| Crystal | Symmetry | Case | expt. | Functional | Remark | Result |
|---|---|---|---|---|---|---|
| Ga2Fe3Si3 | P-1, no. 2 | - | - | HSE06 | - | calculated least direct gap 0.52 eV |
| Re3H | R-3c, no. 167 | - | - | r2SCAN | - | density 20.30 g/cm³; states at Fermi level 0.42 per eV per atom |
| Nb2TaHO3 | P4/mmm, no. 123 | - | - | r2SCAN | - | net magnetic moment 0.00 μB per atom |
| Ag2ZrV5Te8 | P-1 | - | - | r2SCAN | - | shear modulus 25 GPa; Young's modulus 63 GPa |
| SnSrN2 | R-3m, no. 166 | - | - | r²SCAN+rVV10 | - | volume 14.3 Å³ per atom |
| Pb2PoTe | R-3m | temperature: 300, bands: hse06, carriers: holes, doping: 19 | - | strained cells' stresses (r²SCAN+rVV10) | - | longitudinal modulus, as AMSET was given it 78 GPa |
| kyanite-type Al2GeO5 | P-1 | - | - | r2SCAN | - | density 4.43 g/cm³; energy above competing phases -12 meV/atom; cohesive energy 5.92 eV/atom |
| Cs2TlP7 | Cm | (11-1) surface | - | r²SCAN+rVV10 | perhaps lowered by a distortion | surface energy 0.35 J/m² |
| Ta2Zr2HfO11 | C2, no. 5 | - | - | r2SCAN | - | shear modulus 42 GPa; Young's modulus 117 GPa |
| VO4B | P3, no. 143 | - | - | r²SCAN+U | - | net magnetic moment 0.00 μB per atom |
| potassium cuprate(III) | Cmcm, no. 63 | - | volume 17.33 Å³/atom (diffraction) | r²SCAN+U | - | volume 17.3 Å³ per atom |
| Nb8NaK7O16F16 | P1, no. 1 | - | - | r²SCANh | - | static dielectric constant 13.8 |